How well do first-principles methods describe Hf3Ir5B2 (P4/mbm)?

### Lattice constant a
| source | value | notes |
|---|---|---|
| lab | 9.261 Å | diffraction |
| DFT (r2SCAN) | 9.234 Å | calculated |

### Lattice constant c
| source | value | notes |
|---|---|---|
| lab | 3.307 Å | single crystal, single-crystal X-ray diffraction |
| lab | 3.323 Å | diffraction |
| DFT (r2SCAN) | 3.374 Å | calculated |

### Volume
| source | value | notes |
|---|---|---|
| lab | 14.25 Å³/atom | diffraction |
| DFT (r2SCAN) | 14.4 Å³/atom | calculated |
| DFT (PBEsol) | 14.2 Å³/atom | calculated |
| DFT (PBE) | 14.63 Å³/atom | calculated |
| r²SCAN+rVV10 | 14.28 Å³/atom | calculated |